{"compound": "Ba2ClP (11-20) surface", "space_group": "R-3m", "system": "thickness t = 6.8 Å", "method": "LDA", "specific surface energy [J m⁻²]": 0.76}
{"compound": "beta-brass (CuZn)", "experimental value": "volume 12.77 Å³/atom (diffraction)", "method": "GGA-PBEsol", "V/N [Å³/atom]": 12.3}